In5N2As3 in I-4m2 by DFT-HSE06 -> V/N 22 A^3/atom
PtMo₃NbTa₃ in Pmmm by MACE-MPA-0 (machine-learned potential) -> V/N 17 A^3/atom
Rh₄Pt₃Ir in R3̄m by HSE03 -> V/N 14 A^3/atom
NiCuSrP₂ in I4̄m2 by DFT-r2SCAN -> V/N 16 A^3/atom
GaCuPt₂ in Cmmm by optPBE-vdW -> V/N 15 A^3/atom
Bi₄Ir₄Se₃S in R3 by DFT-HSE06 -> V/N 21 A^3/atom
ordered Cd₀.₈Hg₀.₂Te in R3m by MACE-MPA-0 (machine-learned potential) -> V/N 37 A^3/atom
Cu₃V in I4/mmm by DFT-PBEsol -> V/N 12 A^3/atom
SrCaAl2Si2O8F2 in C2 by r2SCAN+D3(BJ)-ATM -> V/N 11 A^3/atom
PtSrSi₂ in R3̄m by DFT-r2SCAN -> V/N 21 A^3/atom
Pt₂B in P4/mmm by DFT (LDA) -> V/N 13 A^3/atom
ilmenite-type lithium metaniobate, -2% biaxial strain in the (11-20) plane by DFT-r2SCAN -> V/N 11 A^3/atom; vs experiment: unstrained LiNbO3 (R-3): volume 11.26 Å³/atom (diffraction)
TiTaMoRh in F-43m by PET-OMAD-S (machine-learned potential) -> V/N 15 A^3/atom
V6CN2 in P-31m by r2SCAN+SOC -> V/N 10 A^3/atom
In₂AlGa₂Sb₅ in R3m by DFT-HSE06 -> V/N 31 A^3/atom
Si₇C in P4̄m2, -0.5% biaxial strain in the (001) plane by MS1 -> V/N 17 A^3/atom
AlHg₂KS₄ in I222 by DFT-PBEsol -> V/N 25 A^3/atom
Al₄P₂AsSb in Amm2, +0.75% biaxial strain in the (001) plane by PET-OMat-S+D3(BJ) (machine-learned potential) -> V/N 23 A^3/atom
NiCu₃Ru₄P₄ in P4̄3m by DFT-HSE06 -> V/N 13 A^3/atom
PdRuTi₄ in P4/mmm, -1% biaxial strain in the (001) plane by MS-PBEl -> V/N 15 A^3/atom
ordered In₀.₃₇₅Ga₀.₆₂₅Sb in R3m by DFT-r2SCAN -> V/N 31 A^3/atom
Ni₄Sr₃BaSi₄ in I4mm by DFT-PBEsol -> V/N 23 A^3/atom
wurtzite BeO in P63mc by DFT-PBEsol -> V/N 7 A^3/atom; vs experiment: volume 6.90 Å³/atom (diffraction)
BCl in P4₂/nmc, at 0.5 GPa by rVV10 -> V/N 20 A^3/atom; vs experiment: BCl (P42/nmc) at ambient pressure: volume 22.29 Å³/atom (diffraction)
Al₂GaPtCa in I4mm by PET-OMat-S (machine-learned potential) -> V/N 20 A^3/atom
ordered Ga₀.₅Al₀.₅N in R3̄m, +1.5% uniaxial strain along [0001] by DFT (LDA) -> V/N 9 A^3/atom
ordered Ti₀.₅Zr₀.₅B in Amm2 by OFR2 -> V/N 12 A^3/atom
V₂PbSrO₈ in P3̄ by DFT-r2SCAN -> V/N 16 A^3/atom
ScTi2N in Cmmm by r2SCAN+SOC -> V/N 15 A^3/atom
Zn4SnSiO8 in I-4 by AM05 -> V/N 12 A^3/atom
Hg₂Cd₆Se₅Te₃ in P3m1 by Stillinger-Weber (force field) -> V/N 30 A^3/atom
SnMoW in I4/mmm, at 3 GPa by DFT-PBEsol -> V/N 18 A^3/atom